SiO2 (P3121): calculated and measured properties

Young's modulus
- calculated, r²SCAN+rVV10: 100 GPa
- lab: 75.8 GPa (quartz, single crystal, whisker, 2-10 micron)
- lab: 76 GPa (quartz, single crystal, whisker, tensile along whisker axis)
- lab: 95.6 GPa (single crystal, Hill average of measured single-crystal constants)

Lattice constant c
- calculated, LDA: 5.382 Å
- lab: 5.41 Å (α-quartz)
- lab: 5.405 Å (α-quartz)

Cohesive energy
- calculated, diffusion Monte Carlo on cohesion (with LDA's fixed nodes): 6.52 eV/atom
- calculated, r²SCAN+rVV10: 6.56 eV/atom
- lab: 1859 kJ/mol, or 6.4226 eV per atom (α-quartz, 298 K, enthalpy of atomisation from thermochemical data)